formula  symmetry  case  theory  remark  result  experimental value
In5Sb3Se3  Pmm2, No. 25  -  r²SCAN  -  average volume per atom 34.3 Å³ per atom  -
AlB3N3As  R3m, No. 160  -  BEEF-vdW  -  mean density of states in a window of roughly ±0.2 eV centred on EF 0.110 states/eV per atom  -
Tl6WO12  R-3, No. 148  -  SCAN+rVV10  doubtful: it includes the strain energy of another functional's geometry  ΔHf -1.13 eV/atom  -
B20 PtAl  P213, No. 198  ε_biax = +1.6% in the (111) plane  GGA-PBEsol  -  average volume per atom 14.7 Å³ per atom  -
MoNiAl2  Fm-3m, No. 225  -  HSE  -  average volume per atom 13.4 Å³ per atom  -
CMo2  P-3m1  -  BEEF-vdW  -  mean density of states in a window of roughly ±0.4 eV centred on EF 0.540 states/eV per atom  -
LiScPd2  P4/mmm, No. 123  -  WC  -  average volume per atom 15.2 Å³ per atom  -
TiWS2Te2  P-6m2  -  SCAN  -  magnetization M 0.03 μB per atom  -
HfSe  P-6m2, No. 187  at the lattice parameters of TiSe  HSE  -  frequency of the lowest Γ-point optical mode (negative values denote imaginary frequencies) 277.1 1/cm  -
TiNBr  R-3m, No. 166  ε_[11-20] = -1%, uniaxial  rVV10  -  strain energy per atom 0.663 meV/atom; uniaxial stress (+ tensile, − compressive) -1.293 GPa  -
NaIrS2  R-3m, No. 166  -  MACE-MPA-0 (machine-learned potential)  -  average volume per atom 21.7 Å³ per atom  -
InAlAsP  Pmmn, No. 59  -  r2SCAN-L  doubtful: it includes the strain energy of another functional's geometry  ΔHf -0.18 eV/atom  -
WAs2  C2/m, No. 12  ε_biax = +0.5% in the (001) plane  r²SCAN  -  mean density of states in a window of roughly ±0.2 eV centred on EF 0.374 states/eV per atom; strain energy per atom 0.835 meV/atom; avg. in-plane stress (+ = tension) 1.410 GPa  -
LiLaScCd  F-43m, No. 216  -  HSE  -  average volume per atom 26.1 Å³ per atom  -
WCu2  P6/mmm, No. 191  -  EAM (force field)  -  average volume per atom 13.7 Å³ per atom  -
Hf2TaNbGe2  Immm, No. 71  +3% shear, axes [001] and [010]  r²SCAN  without LO-TO splitting  highest-frequency Γ mode without LO–TO splitting 281 1/cm  -
Mn2Fe3  C2/m, No. 12  -  MEAM (force field)  -  VRH shear modulus G 73.91 GPa; Hill Young's modulus EH 190.4 GPa; Poisson's ratio (Hill) 0.288; aggregate compressional wave velocity VP 5.676 km/s; polycrystalline transverse sound velocity 3.097 km/s; Debye temperature (elastic) 449.7 K  -
LaAgCdP2  P3m1, No. 156  at the lattice parameters of LaAgCdAs2  LAK  -  computed lowest direct band-gap energy E_dir 1.439 eV  -
Al2RuPd  Fm-3m, No. 225  -  HSE  without LO-TO splitting  highest-frequency Γ mode without LO–TO splitting 326 1/cm  -
Mg3BN3  P4/mmm, No. 123  under an applied pressure of 4 GPa  HSE  -  computed Eg 1.32 eV  -
BeCd3ZnTe5  R3m  -  HSE  -  computed Eg 1.78 eV  -
NiAs-type NbS  -  -  HSE  -  average volume per atom 15.2 Å³ per atom  volume 15.42 Å³/atom (diffraction)
Sn4S7O  P1, No. 1  -  MS1  -  conduction-band effective mass 0.40 m_e  -
B2NP  R3m  -0.75% biaxial strain in the (0001) plane  SevenNet-l3i5 (machine-learned potential)  without LO-TO splitting  highest-frequency Γ mode without LO–TO splitting 1037 1/cm  -
LaFI2  P63/mmc, No. 194  -  PET-MAD-S 1.6+D3(BJ) (machine-learned potential)  -  average volume per atom 31.0 Å³ per atom  -
TiAl3-type TaPd3  -  -  GGA-PBEsol  -  frequency of the lowest Γ-point optical mode (negative values denote imaginary frequencies) 128.0 1/cm  -
CdZn2SSe2  Cm, No. 8  ε_[100] = +1%, uniaxial  GGA-PBEsol  doubtful  relative permittivity εr (electronic contribution, averaged over directions) 7.202; directionally averaged long-wavelength refractive index 2.684  -
MgCd4Te2Se3  P1, No. 1  -  vdW-DF3-opt2  -  computed lowest direct band-gap energy E_dir 0.783 eV  -
SrMgLa2  Fm-3m, No. 225  -  optB88-vdW  -  frequency of the lowest Γ-point optical mode (negative values denote imaginary frequencies) 90.12 1/cm  -
TaMoCo6  P4/mmm, No. 123  -  GGA-PBEsol  -  bulk modulus K 283 GPa  -
CuAu-ordered CuInS2  -  ε_biax = +3% in the (100) plane  TPSSh  -  computed Eg 0.59 eV  unstrained CuInS2 (chalcopyrite, I-42d): band gap 1.55 eV (direct)
ScZrRuZn  F-43m, No. 216  -  sX-LDA  -  computed Eg 0.00 eV  -